r²SCAN gives MgCdO2 in Pmmn a m_e* of 0.25 m0.

optB88-vdW gives molybdenum hemicarbide in P-3m1 a near-Fermi-level density of states (DOS, window half-width ≈ 0.2 eV) of 0.507 states/eV per atom and an average v_F of 6.081 10⁵ m/s.

HSE gives Pb6STe5 in C2/m (remark: doubtful) a m_h* (harmonic average over directions) of 0.118 m0.

r²SCAN+D3(BJ) gives tin monophosphide in R3m a calculated energy band gap of 0.00 eV.

r²SCAN+rVV10 predicts that CdZn2PBr3 in Pm has an E_f of -0.87 eV atom⁻¹.

GAM predicts that Ga4N3Sb in Pm has a near-Fermi-level density of states (DOS, window half-width ≈ 0.2 eV) of 0.200 states/eV per atom.

MACE-MPA-0 (machine-learned potential) gives CdSnGeZnO4 in Pm (+3% shear strain between [010] and [001]) a strain energy per atom of 0.710 meV per atom and a shear stress of 0.467 GPa.

Measurements on Ca3SnO (Pm-3m) find a volume of 22.59 Å³/atom (diffraction). HSE gives cubic antiperovskite Ca3SnO a mean atomic volume of 22.5 A^3/atom.

r²SCAN predicts that SrRu2Ge2 (strontium ruthenium germanide) in I4/mmm has a room-temperature resistivity of 28.0 μΩ-cm.

HSE predicts that SnGeBi2Te5 in R3m (uniaxial [1-100] strain of +0.8%) has a calculated E_g (direct) of 0.440 eV.

r²SCAN predicts that the Fe-Ni-Ga compound FeNi5Ga2 in I4/mmm (remark: doubtful: the cell and its end members may not have kept one structure) has a ΔH_mix relative to Fe3Ga (Pm-3m) and Ni3Ga (Pm-3m) of 14.57 meV per atom.

MACE-MPA-0 (machine-learned potential) predicts that YP2 (yttrium phosphide) in P6/mmm has a lowest zone-centre optic mode frequency (negative when imaginary) of 127.8 cm⁻¹.

r²SCAN gives NbSi (niobium silicide) in P213 a room-temperature resistivity of 32.7 μΩ-cm.

r²SCAN+SOC gives the Zr-Hf-Zn compound ZrHfZn in I4mm (lattice parameters set to ZrTiZn values) a near-Fermi-level density of states (DOS, window half-width ≈ 0.2 eV) of 0.778 states/eV per atom and an average v_F of 3.799 10⁵ m/s.

LDA predicts that MgTl2S4 (magnesium thallium sulfide) in R-3m (remark: doubtful: it includes the strain energy of another functional's geometry) has an E_f of -0.57 eV atom⁻¹.

HSE predicts that TaSnSe2 (tantalum tin selenide) in P-6m2 (remark: without LO-TO splitting) has a maximum zone-center phonon frequency (no LO-TO splitting) of 290 cm⁻¹.

GGA-PBEsol predicts that BaRu2S4O2 in C2 has a ⟨d⟩ from the Ba site to its 2 NNs of 2.612 Å.

HSE gives MgHg4Se5 in R3m a calculated E_g (direct) of 0.248 eV.

vdW-DF-C09 gives PbCO2Cl in C2/m ((010) plane strained biaxially by -1%) a mean atomic volume of 15.8 A^3/atom.

LDA predicts that Rb2NaIrO6 (rubidium sodium iridium oxide) in Fm-3m has a mean atomic volume of 13.9 A^3/atom.

HSE predicts that Rb2LiIrI6 (rubidium lithium iridium iodide) in P-3m1 (under 1 GPa) has a calculated E_g (direct) of 2.641 eV.

HSE predicts that MnBiSbO6 in P312 has a K_0 of 118 GPa.

GGA-PBEsol gives Sc2InAlN4 (scandium indium aluminum nitride) in R-3m a m_h* (harmonic average over directions) of 0.628 m0, a polycrystalline shear modulus in the Voigt-Reuss-Hill approximation of 123.6 GPa, an isotropic Young's modulus in the Voigt–Reuss–Hill (VRH) scheme of 310.8 GPa, an elastic tensor component C11 of 407.3 GPa and an elastic tensor component C12 of 134.3 GPa.

GGA-PBEsol gives W2MoGeC4 in P3m1 ((11-20) plane strained biaxially by +0.5%) a lowest zone-centre optic mode frequency (negative when imaginary) of 46.42 cm⁻¹.

PET-MAD-S 1.6 (machine-learned potential) gives Cs2Na2SeTe in P4mm an E_f of -1.28 eV atom⁻¹.

PBEsol+DMFT gives the V-Ni-Pd compound V2NiPd5 in I4/mmm a maximum long-time d-shell magnetic moment in the paramagnetic phase of 1.676 μB, a largest unscreened (instantaneous) d-shell local moment of 2.425 μB and a quasiparticle mass renormalization of 2.547.

r²SCAN+D3(BJ) predicts that KNaCdSiS2Se2 in P1 has a mean atomic volume of 24.3 A^3/atom.

Measurements on YNbO4 (β-fergusonite, C2/c) find a density of 5.57 g/cm³ (calculated from cell). r²SCAN gives yttrium orthoniobate in I41/amd a mass density of 4.669 g cm⁻³, an average nearest-neighbor distance of 1.916 Å, a length of lattice vector a of 7.244 Å, a c-axis length of 6.664 Å and a mean interatomic distance between niobium and its 4 nearest neighbouring atoms of 1.843 Å.

Measurements on unstrained AlAs (phase not stated) find a smallest direct gap of 3.13 eV (4 K). RS-DDH predicts that wurtzite aluminium arsenide (+2.4% [0001] uniaxial strain, lateral dimensions fixed) has a calculated E_g (direct) of 2.361 eV.

PET-OMat-S+D3(BJ) (machine-learned potential) predicts that Be2Al2Si2P5N in P1 has a transverse elastic wave velocity in the polycrystal of 4.875 km s⁻¹ and a Debye temperature (elastic) of 644.5 K.

As measured, SnS (orthorhombic distorted rocksalt) has a band gap of 1.1 eV. LDA (VWN) predicts that stannous sulfide in P3m1 has a calculated energy band gap of 0.20 eV.

GGA-PBEsol gives Cd4PbS4Se in R3m (remark: without LO-TO splitting) a maximum zone-center phonon frequency (no LO-TO splitting) of 278 cm⁻¹.